Computed values

At the HSE06 level, YAl2 in P6/mmm (+2% biaxial strain in (0001), no Poisson relaxation) shows a calculated band gap of 0.00 eV. Experimentally, unstrained YAl2 (Fd-3m) has a band gap of 0 eV (a metal, no gap).
At the SevenNet-l3i5 (machine-learned potential) level, Mn6Bi3Se2S in C2/m (remark: not the ground state) shows an incompressibility of 45 GPa.
At the HISS level, CaGa2Si2 in P63/mmc shows a calculated band gap of 0.00 eV.
At the PET-OMAD-S (machine-learned potential) level, Rb2TeO3 in P321 (ε_biax = -0.75% in the (0001) plane) (remark: without LO-TO splitting) shows an ω_max(Γ) of 736 cm⁻¹.
At the PBEsol+SOC level, L21 MnIr2Ga shows a net spin moment of 1.00 μ_B/atom.
At the PET-OMAD-S (machine-learned potential) level, lonsdaleite Si shows a minimum optical phonon frequency ω_min at the Γ point (imaginary modes negative) of 84.49 cm⁻¹.
At the MACE-MPA-0 (machine-learned potential) level, K2NaP in F-43m shows a longitudinal sound velocity vl (polycrystalline) of 3.874 km/s, a transverse elastic wave velocity in the polycrystal of 1.701 km/s and a θD from elastic constants of 190.9 K.
At the HSE06 level, Na2Mg2Si2O7 in P-31m shows a calculated band gap of 5.86 eV.
According to vdW-DF-C09, PtNiGe2Si2 in R-3m (remark: doubtful: it includes the strain energy of another functional's geometry) has an E_form of -0.26 eV atom⁻¹.
According to r2SCANh, delafossite CuGaO2 in R-3m (at 2.5 GPa) has a calculated band gap of 2.21 eV. Experiment gives CuGaO2 (R-3m) at ambient pressure a band gap of 2.55 eV (powder, optical absorption).
According to PBEsol, KCdTlCl6 in P312 has an incompressibility of 16 GPa.
According to SevenNet-l3i5+D3(BJ) (machine-learned potential), BaCaSbF in P4/nmm (remark: doubtful: it relaxed to a cell whose proportions differ from the given one's by over 8%) has an E_form of -2.05 eV atom⁻¹.